When Mg₃WN₄ [Pmn2₁, #31] is calculated with HSE06, the calculated smallest valence-to-conduction band separation at the same k-point is 4.99 eV.
We ran HSE06 on SrAl2SiO3N2 [P212121] and found that its calculated smallest valence-to-conduction band separation at the same k-point is 5.29 eV.
When NdGa₃(BO₃)₄ [R32, #155] is calculated with HSE06 (remark: 4f levels left out), the calculated smallest valence-to-conduction band separation at the same k-point is 6.80 eV.
When CaMoO₃ [Pnma, #62] is calculated with r2SCAN+U+rVV10, the calculated smallest valence-to-conduction band separation at the same k-point is 1.19 eV and the calculated Eg (with SOC) is 1.16 eV.
When half-Heusler ThNiSn is calculated with HSE06, the calculated smallest valence-to-conduction band separation at the same k-point is 0.61 eV.
When NaYMgWO₆ [P2₁, #4] is calculated with HSE06, the calculated smallest valence-to-conduction band separation at the same k-point is 5.13 eV.
When RbAg₂Sc₃Te₆ [C2/m, #12] is calculated with HSE06, the calculated smallest valence-to-conduction band separation at the same k-point is 1.42 eV.
When Mn₂InMo₃Se₈ [R3̄m, #166] is calculated with HSE06, the calculated smallest valence-to-conduction band separation at the same k-point is 1.45 eV.
We ran HSE06 on Mg₂CdN₂ [I4/mmm, #139] and found that its calculated smallest valence-to-conduction band separation at the same k-point is 0.52 eV.
We ran r2SCAN+U on olivine LiMgAsO₄ and found that its calculated smallest valence-to-conduction band separation at the same k-point is 4.57 eV.
We ran PBE0 on scheelite LiLuF₄ and found that its calculated smallest valence-to-conduction band separation at the same k-point is 10.79 eV, its density ρ is 6.14 g/cm3 and its formation energy with respect to competing phases is -37 meV per atom. When it is measured, the band gap is 10.4 eV (scheelite, single crystal) and the density is 6.186 g/cm³ (scheelite, 300 K).
We ran HSE06 on Yb₂V₂O₇ [Fd3̄m, #227] and found that its calculated smallest valence-to-conduction band separation at the same k-point is 2.23 eV.
We ran HSE06 on NaSr₄B₃N₆ [Im3̄m, #229] and found that its calculated smallest valence-to-conduction band separation at the same k-point is 4.00 eV.
We ran HSE06 on 3R beta-CuSCN [R3m] and found that its calculated smallest valence-to-conduction band separation at the same k-point is 3.80 eV. When CuSCN (rhombohedral beta-CuSCN, R3m) is measured, the smallest direct gap is 3.84 eV (film, UV-vis absorption).
We ran HSE06 on KInTe2 [I4/mcm] and found that its calculated smallest valence-to-conduction band separation at the same k-point is 2.07 eV, its calculated Eg (with SOC) is 1.64 eV, its density ρ is 4.79 g/cm3 and its formation energy with respect to competing phases is -64 meV per atom.
We ran HSE06 on thortveitite (Sc₂Si₂O₇) and found that its calculated smallest valence-to-conduction band separation at the same k-point is 6.58 eV.
We ran HSE06 on triclinic CaGe₂O₅ and found that its calculated smallest valence-to-conduction band separation at the same k-point is 4.64 eV, its calculated Eg (with SOC) is 4.61 eV, its density ρ is 4.82 g/cm3 and its formation energy with respect to competing phases is 3 meV per atom. In experiments on CaGe2O5 (phase not stated), the density is 4.86 g/cm³.
When MoP₂O₇ [C2, #5] is calculated with r2SCAN+U, the calculated smallest valence-to-conduction band separation at the same k-point is 1.68 eV.
When Cd₂Sn₂As₃P [C2, #5] is calculated with HSE06, the calculated smallest valence-to-conduction band separation at the same k-point is 0.45 eV, the density ρ is 5.40 g/cm3 and the formation energy with respect to competing phases is 2 meV per atom.
When CsBeF3 [Pnma] is calculated with HSE06, the calculated smallest valence-to-conduction band separation at the same k-point is 9.23 eV.
When cerussite (PbCO₃) is calculated with HSE06, the calculated smallest valence-to-conduction band separation at the same k-point is 4.58 eV. Experiment gives it a band gap of 4.4 eV.
When AgGaGeSe₄ [I4̄, #82] is calculated with HSE06, the calculated smallest valence-to-conduction band separation at the same k-point is 2.20 eV. In experiments on Ag0.5Ga0.5Ge0.5Se2 (alloy, I-42d), the band gap is 1.86 eV.
We ran HSE06 on Sc₂Zr₂O₇ [C2/m, #12] and found that its calculated smallest valence-to-conduction band separation at the same k-point is 5.97 eV.
We ran HSE06 on Ca₂BiScO₆ [P2₁/c, #14] and found that its calculated smallest valence-to-conduction band separation at the same k-point is 4.10 eV, its density ρ is 5.59 g/cm3 and its formation energy with respect to competing phases is -20 meV per atom.
We ran HSE06 on ZnGeAsP [I2₁2₁2₁, #24] and found that its calculated smallest valence-to-conduction band separation at the same k-point is 1.63 eV, its density ρ is 4.73 g/cm3 and its formation energy with respect to competing phases is 7 meV per atom.
We ran HSE06 on Ag2SeO4 [Fddd] and found that its calculated smallest valence-to-conduction band separation at the same k-point is 2.07 eV.
We ran HSE06+D3 on CuSbS₃ [P2₁/c, #14] and found that its calculated smallest valence-to-conduction band separation at the same k-point is 1.54 eV, its density ρ is 4.59 g/cm3 and its formation energy with respect to competing phases is 97 meV per atom.
When SrSmAl₃O₇ [Cmm2, #35] is calculated with HSE06 (remark: 4f levels left out), the calculated smallest valence-to-conduction band separation at the same k-point is 6.20 eV.
We ran HSE06 on chalcopyrite CuGaSe2 [I-42d] and found that its calculated smallest valence-to-conduction band separation at the same k-point is 1.36 eV, its density ρ is 5.45 g/cm3 and its formation energy with respect to competing phases is -93 meV per atom. When it is measured, the band gap is 1.68 eV (bulk) and the density is 5.56 g/cm³ (chalcopyrite).
When Rb2AgTbCl6 [Fm-3m] is calculated with HSE06 (remark: 4f levels left out), the calculated smallest valence-to-conduction band separation at the same k-point is 5.58 eV and the calculated Eg (with SOC) is 5.02 eV.
When Ba₅Dy₈Zn₄O₂₁ [I4/m, #87] is calculated with PBE0 (remark: 4f levels left out), the calculated smallest valence-to-conduction band separation at the same k-point is 5.67 eV.
When Sc₃BO₆ [Cmc2₁, #36] is calculated with HSE06, the calculated smallest valence-to-conduction band separation at the same k-point is 5.64 eV.